{"compound": "HfTiPd", "space_group": "P4/nmm", "method": "PBEsol", "incompressibility [GPa]": 151}
{"compound": "CsLiAg2Te2", "space_group": "P-3m1", "method": "MS-PBEl", "heat of formation [eV/atom]": -0.63}
{"compound": "cubic PbMoO3", "method": "HSE06", "electronic DOS in a window of about ±0.4 eV centered on the Fermi energy [states/eV per atom]": 0.357, "highest Γ-point phonon frequency of the simulation cell [cm^-1]": 618.4}
{"compound": "KYS2", "space_group": "P6_3/mmc", "method": "DD-r2SCANH", "theoretical bandgap energy [eV]": 4.04, "expt.": "KYS2 (R-3m): band gap 4.01 eV (doped, band edge in photoluminescence excitation)"}
{"compound": "Ta4GeP3", "space_group": "C2", "method": "MACE-MPA-0 (machine-learned potential)", "remark": "doubtful: the cell and its end members may not have kept one structure", "energy relative to the composition-weighted average of TaGe and TaP in their I41md forms [meV atom⁻¹]": 24.31}
{"compound": "La4CuIn3", "space_group": "Pmm2", "method": "r²SCAN", "density ρ [g/cm³]": 6.439, "nearest-neighbor distance averaged over all atoms [Å]": 2.992, "cell parameter a [Å]": 4.596, "unit cell dimension b [Å]": 4.796, "c-axis lattice parameter [Å]": 11.28, "mean distance between the copper site and the 9 closest atoms [Å]": 3.154}
{"compound": "LiPd2Sn", "space_group": "Fm-3m", "method": "HSE06", "lowest zone-center optical phonon frequency (negative if imaginary) [cm^-1]": 115.0}
{"compound": "CaAgZn2", "space_group": "R-3m", "method": "PBEsol", "lowest zone-center optical phonon frequency (negative if imaginary) [cm^-1]": 50.45, "phonon-induced electrical resistivity parallel to the basal plane at 300 K [uOhm cm]": 13.36, "c-axis electron-phonon resistivity at 300 K [uOhm cm]": 29.47, "electron-phonon coupling constant λ": 0.575, "average distance an electron travels between collisions at 300 K [nm]": 7.120}
{"compound": "RbYRuH6", "space_group": "F-43m", "method": "HSE06", "CBM effective mass [mₑ]": 0.93}
{"compound": "Ba2ZnGe", "space_group": "Fm-3m", "system": "on the lattice of Ba2ZnSn", "method": "MS1", "electronic DOS in a window of about ±0.2 eV centered on the Fermi energy [states/eV per atom]": 0.101}
{"compound": "Cd2HgZnSe4", "space_group": "R3m", "method": "PBEsol", "heat of formation [eV/atom]": -0.48}
{"compound": "Ni2CuPb", "space_group": "I4/mmm", "method": "LDA", "remark": "doubtful: it includes the strain energy of another functional's geometry", "heat of formation [eV/atom]": 0.13}
{"compound": "Ru5Pt3", "space_group": "P-6m2", "method": "HSEsol", "theoretical bandgap energy [eV]": 0.00}
{"compound": "CrNi2", "space_group": "P6_3/mmc", "method": "LDA", "electronic DOS in a window of about ±0.2 eV centered on the Fermi energy [states/eV per atom]": 1.588}
{"compound": "Y2C3N6", "space_group": "C2/m", "system": "(001) plane strained biaxially by -4.5%", "method": "HSE06", "theoretical bandgap energy [eV]": 3.38}
{"compound": "ordered MoGe0.25Sn0.75", "space_group": "P-43m", "method": "r²SCAN", "lowest zone-center optical phonon frequency (negative if imaginary) [cm^-1]": -38.16}
{"compound": "AlSiCN", "space_group": "P3m1", "method": "WC", "average volume per atom [Å^3/atom]": 10.5}
{"compound": "La2Ni8PtSi", "space_group": "Immm", "method": "r²SCAN", "electronic DOS in a window of about ±0.4 eV centered on the Fermi energy [states/eV per atom]": 0.788}
{"compound": "InGa2Al3As6", "space_group": "P3m1", "method": "HSE06", "cell parameter a [Å]": 4.056, "c-axis lattice parameter [Å]": 20.05, "density ρ [g/cm³]": 4.559, "nearest-neighbor distance averaged over all atoms [Å]": 2.477, "shortest Ga–neighbor distance in the first coordination shell [Å]": 2.472, "longest Ga–neighbour distance in the first coordination sphere [Å]": 2.481}
{"compound": "V2O", "space_group": "P-3m1", "method": "PBEsol+SOC", "theoretical bandgap energy [eV]": 0.00}
{"compound": "Pd4Se", "space_group": "P-421c", "system": "-3% biaxial strain in the (001) plane", "method": "HSE06", "electronic DOS in a window of about ±0.2 eV centered on the Fermi energy [states/eV per atom]": 0.339, "ΔE vs. the undeformed cell [meV atom⁻¹]": 13.88, "avg. in-plane stress (+ = tension) [GPa]": -4.412}
{"compound": "Ga4BP4Sb", "space_group": "R3m", "system": "at a pressure of 9 GPa", "method": "r²SCAN", "lowest zone-center optical phonon frequency (negative if imaginary) [cm^-1]": 38.58}
{"compound": "YGe2", "space_group": "P6/mmm", "system": "lattice fixed to that of YSi2", "method": "PBEsol", "lowest zone-center optical phonon frequency (negative if imaginary) [cm^-1]": -74.71}
{"compound": "ScCu2Al", "space_group": "Fm-3m", "method": "LDA", "electronic DOS in a window of about ±0.2 eV centered on the Fermi energy [states/eV per atom]": 0.384, "Fermi velocity averaged over the Fermi surface [10⁵ m/s]": 5.737}
{"compound": "SiGe3N4O2", "space_group": "P1", "method": "r²SCAN", "harmonic average of the effective mass of holes over crystal directions [mₑ]": 1.641, "highest Γ-point phonon frequency of the simulation cell [cm^-1]": 959.3, "energy relative to the composition-weighted average of Ge2N2O and Si2N2O in their Cc forms [meV atom⁻¹]": -4.390}
{"compound": "BaP2B2O7", "space_group": "R-3m", "method": "PBEsol", "total (electronic + ionic) dielectric constant": 9.4}
{"compound": "NaMoTl2F6", "space_group": "Fm-3m", "method": "G0W0+BSE", "exciton binding energy (lowest direct state) [eV]": 2.499}
{"compound": "Cd3Zn4Te7", "space_group": "R3m", "method": "AK13", "harmonic average of the effective mass of holes over crystal directions [mₑ]": 0.403}
{"compound": "MgGeN2O8", "space_group": "C2/m", "method": "r²SCAN", "CBM effective mass [mₑ]": 0.50}
{"compound": "CdPbSeTe", "space_group": "P3m1", "system": "at 1.5 GPa", "method": "PET-OMat-S+D3(BJ) (machine-learned potential)", "average volume per atom [Å^3/atom]": 31.7}
{"compound": "Cu2MnZrSe4", "space_group": "Fmm2", "method": "PBEsol+SOC", "magnetization M [μ_B/atom]": 0.00}
{"compound": "HfTe", "space_group": "I4_1md", "method": "MS-PBEl", "theoretical bandgap energy [eV]": 0.00}